Simulation summary

WC-type molybdenum monocarbide by HSE → density of states within about 0.2 eV of the Fermi level 0.155 states/eV per atom, mean Fermi velocity 6.369 10⁵ m/s
tetraarsenic triselenide (R$\bar{3}$m, No. 166) by MACE-MPA-0+D3(BJ) (machine-learned potential) → shear modulus (Hill average) 24.67 GPa, Young's modulus (Hill average) 64.17 GPa, elastic constant C11 109.9 GPa, elastic constant C12 41.07 GPa, elastic constant C13 41.28 GPa, elastic constant C33 52.11 GPa
Mg$_2$NiO$_3$ (Immm, No. 71) by OFR2 → net magnetic moment 0.00 μB per atom
spinel magnesium orthogermanate, [001] axis strained uniaxially by +1.5% by r²SCAN (remark: without LO-TO splitting) → highest zone-center phonon frequency 765 cm⁻¹ [experiment: unstrained Mg2GeO4 (Fd-3m): highest zone-centre phonon 777 cm⁻¹ (powder, Raman)]
W$_2$RuNi (I4/mmm, No. 139) by SevenNet-l3i5 (machine-learned potential) (remark: without LO-TO splitting) → highest zone-center phonon frequency 195 cm⁻¹
Ba2SrMgO (P4/mmm) by GGA-PBEsol → volume 31.9 Å³ per atom
CsRbIn$_2$Br$_6$ (Cm, No. 8) by HSE (remark: doubtful: it includes the strain energy of another functional's geometry) → energy of mixing from CsInBr3 and RbInBr3 in the Imm2 structure 0.701 meV/atom
dicobalt diphosphate (C2/m, No. 12) by mTASK → largest spin moment on one atom 2.827 μB
Fr$_2$PdPtH$_4$ (Amm2, No. 38) by PET-MAD-S 1.6 (machine-learned potential) → formation energy -0.38 eV per atom
PdNi$_2$Al (P4/mmm, No. 123), at a pressure of 5 GPa by HSE → volume 12.3 Å³ per atom
BaAgPO4 (I-4) by r2SCAN+D3(BJ) → calculated smallest direct gap 3.153 eV
Ni6In5Sn (R32) by rMS-RPBEl → density of states within about 0.4 eV of the Fermi level 0.525 states/eV per atom